Simulation summary

We ran HSE on Ti$_6$N [P-31m] (+1.5% biaxial strain in (0001), no Poisson relaxation) and found that its DOS near E$_F$ (about ±0.2 eV) is 0.449 states/eV per atom, its elastic strain energy is 7.535 meV atom⁻¹ and its average in-plane stress (tensile positive) is 5.151 GPa.
When VRh [Cmmm] (+1.6% uniaxial strain along [001]) is calculated with r²SCAN, the V/N is 13.5 Å³/atom. Experiment gives unstrained VRh (P4/mmm) a volume of 13.58 Å³/atom (diffraction).
When Cs$_2$NaAlBr$_6$ [Fm-3m] is calculated with PET-OMat-S (machine-learned potential), the ΔE$_f$ is -1.63 eV per atom.
We ran r²SCAN on Ca4H6BrCl [C2/m] (+1.5% biaxial strain in the (010) plane, other dimensions held) and found that its elastic strain energy is 2.065 meV atom⁻¹ and its average in-plane stress (tensile positive) is 1.460 GPa.
When Ag$_2$AlBSe$_4$ [I-4] is calculated with DFT-LDA, the V/N is 20.7 Å³/atom.
We ran HSE on r-boron nitride [R3m] (-2% [11-20] uniaxial strain) and found that its calculated minimum vertical band gap is 6.138 eV. When BN (hexagonal (layered), P63/mmc) is measured, the smallest direct gap is 6.42 eV (film, 300 K, photocurrent excitation spectroscopy).
When Ta$_6$Ag$_3$Au [Amm2] is calculated with GGA-PBEsol, the aggregate compressional wave velocity V$_P$ is 4.302 km/s, the transverse wave speed c$_T$ in a polycrystalline solid is 2.167 km/s and the θ$_D$^el is 280.4 K.
We ran r²SCAN on TiW$_3$ [P4/mmm] and found that its D$_{calc}$ is 15.76 g/cm³, its average nearest-neighbour interatomic distance is 2.737 Å, its cell parameter a is 4.479 Å, its lattice constant c is 3.148 Å and its mean distance between the titanium site and the 8 closest atoms is 2.737 Å.
When NaIBr2 [P63/mmc] is calculated with HISS, the V/N is 37.8 Å³/atom.
We ran GGA-PBEsol on K$_2$Be$_2$PAs [P-6m2] and found that its θ$_D$^el is 428.0 K.
We ran HSE on Al4GaSb4As [Imm2] and found that its calculated minimum vertical band gap is 1.281 eV and its hole effective mass (harmonic mean over directions) is 0.190 m_e.
We ran r²SCAN on BaWSe$_4$ [I4$_1$/amd] and found that its ΔE$_f$ is -1.03 eV per atom.
When Be$_5$Se$_2$Te$_3$ [I-4m2] (pressure: 12 GPa) is calculated with HSE, the V/N is 17.6 Å³/atom.
When La5Te [P4/mmm] is calculated with AM05, the DOS near E$_F$ (about ±0.2 eV) is 1.359 states/eV per atom.
We ran GGA-PBEsol on indium monoarsenide [P4$_2$/mnm] and found that its V/N is 29.8 Å³/atom. Experiment gives InAs (F-43m) a volume of 27.79 Å³/atom (diffraction).
We ran SCAN on Au$_3$VS$_2$Te$_2$ [Cmm2] and found that its calculated minimum vertical band gap is 0.744 eV.
We ran GGA-PBEsol on Heusler MnFe$_2$Si (+1.5% strain along the [001] axis, no transverse cell relaxation) and found that its wavenumber of the lowest-lying optical phonon at the Brillouin zone centre (negative if imaginary) is 241.3 cm-1.
We ran MACE-MPA-0 (machine-learned potential) on Hf$_2$MoAg [P4/mmm] and found that its compression modulus is 134 GPa.
When Zr4Pt2CN [P-3m1] is calculated with r2SCAN+SOC, the ΔE$_f$ is -1.11 eV per atom.
We ran r²SCAN on InGa$_4$As$_2$Sb$_3$ [Imm2] (ε$_{biax}$ = -1% in the (001) plane) and found that its wavenumber of the lowest-lying optical phonon at the Brillouin zone centre (negative if imaginary) is 41.92 cm-1.
We ran WC on zinc-blende cadmium(II) sulfide [F-43m] (ε$_{biax}$ = +1% in the (111) plane) and found that its elastic strain energy is 1.489 meV atom⁻¹ and its average in-plane stress (tensile positive) is 0.980 GPa.
When V2SiO5 [I41/amd] (-3% uniaxial strain along [001]) is calculated with MACE-MPA-0 (machine-learned potential), the wavenumber of the lowest-lying optical phonon at the Brillouin zone centre (negative if imaginary) is 102.0 cm-1.
When FeIr$_3$ [P6$_3$/mmc] is calculated with HSE (remark: not the ground state), the DOS near E$_F$ (about ±0.4 eV) is 0.626 states/eV per atom, the DOS spin polarization near E$_F$ is 13.56 %, the max. Γ phonon freq. (computed cell) is 217.6 cm-1 and the maximum local spin moment is 3.570 Bohr magnetons.
We ran SevenNet-0 (machine-learned potential) on BaCaCO$_3$F$_2$ [P6$_3$/mmc] and found that its G$_{VRH}$ is 20.44 GPa, its isotropic Young's modulus in the Voigt–Reuss–Hill (VRH) scheme is 53.83 GPa, its ν$_H$ is 0.317, its aggregate compressional wave velocity V$_P$ is 4.351 km/s, its transverse wave speed c$_T$ in a polycrystalline solid is 2.253 km/s and its θ$_D$^el is 310.1 K.